We ran vdW-DF3-opt1 on tetragonal PdSe (P42/mmc, No. 131) (at a pressure of 6 GPa) and found that its V/N is 20.2 Å³ per atom. Experiment gives PdSe (P42/mbc) at ambient pressure a volume of 19.50 Å³/atom (153 K, diffraction).
We ran optB88-vdW on SrIn2H2 (P-3m1) and found that its V/N is 19.7 Å³ per atom.
When rhombohedral BaIr2Cu (R3m, No. 160) (-2.4% (0001) biaxial strain) is calculated with DFT (r2SCAN), the V/N is 21.9 Å³ per atom.
We ran r²SCAN+D3(BJ) on trigonal Hf2SnS2Se4 (P3m1, No. 156) (-3% (0001) biaxial strain) and found that its V/N is 23.4 Å³ per atom.
We ran HISS on NbAuPd (Cmme) and found that its V/N is 16.6 Å³ per atom.
When tetragonal BeMgZn2S4 (P-42m, No. 111) is calculated with PET-OMat-S (machine-learned potential), the V/N is 19.3 Å³ per atom.
When antifluorite Na2O is calculated with PET-OMAD-S (machine-learned potential), the V/N is 14.2 Å³ per atom. Experiment gives it a volume of 14.25 Å³/atom (diffraction).
We ran SevenNet-l3i5 (machine-learned potential) on monoclinic Cs3RbPd2Te4 (C2, No. 5) and found that its V/N is 39.1 Å³ per atom.
When YZr2Ni2 (I4/mmm) is calculated with hybrid DFT (HSE06), the V/N is 20.0 Å³ per atom.
We ran r²SCAN+rVV10 on trigonal BaTiWO6 (P312, No. 149) and found that its V/N is 14.6 Å³ per atom.
When CaLu2SnO6 (R3) is calculated with r²SCAN+D3(BJ), the V/N is 13.3 Å³ per atom.
When tetragonal Zn4SSeTe2 (I-42m, No. 121) is calculated with DFT (PBEsol), the V/N is 24.2 Å³ per atom.
We ran DFT (PBEsol) on niggliite (PtSn) (+1.5% (0001) biaxial strain) and found that its V/N is 20.5 Å³ per atom. As measured, unstrained PtSn (P63/mmc) has a volume of 19.78 Å³/atom (diffraction).
When CrCu3Te3Se (R3m) is calculated with DFT (PBEsol), the V/N is 23.6 Å³ per atom.
We ran DFT (r2SCAN) on tetragonal Pb4CdTeSe4 (I4/m, No. 87) and found that its V/N is 29.3 Å³ per atom.
We ran hybrid DFT (HSE06) on tetragonal Cd2GeSiAs4 (I-4, No. 82) and found that its V/N is 24.7 Å³ per atom.
We ran DFT (PBEsol) on TaMoPt2Al4 (Pmmm) and found that its V/N is 15.1 Å³ per atom.
We ran SevenNet-l3i5 (machine-learned potential) on trigonal Ca2AuZn6 (P-3m1, No. 164) and found that its V/N is 19.2 Å³ per atom.
When rhombohedral BaLaTe2 (R-3m, No. 166) (+1% (0001) biaxial strain) is calculated with DFT (r2SCAN), the V/N is 38.7 Å³ per atom.
We ran PET-MAD-S 1.6 (machine-learned potential) on rhombohedral ordered AlP0.5Sb0.5 (R3m, No. 160) and found that its V/N is 24.8 Å³ per atom.
When hexagonal Nb4SnC2P (P-6m2, No. 187) is calculated with PET-MAD-S 1.6 (machine-learned potential), the V/N is 14.8 Å³ per atom.
When KYS2 (R-3m) (+2% biaxial strain in the (11-20) plane) is calculated with PET-OMAD-S (machine-learned potential), the V/N is 25.8 Å³ per atom. As measured, unstrained KYS2 (R-3m) has a volume of 25.54 Å³/atom (293 K, diffraction).
When tetragonal GaAl4N2P3 (I-4m2, No. 119) (-0.8% (001) biaxial strain) is calculated with hybrid DFT (HSE06), the V/N is 15.6 Å³ per atom.
When tetragonal BaAgO2 (P4/mmm, No. 123) is calculated with DFT (PBEsol), the V/N is 16.3 Å³ per atom.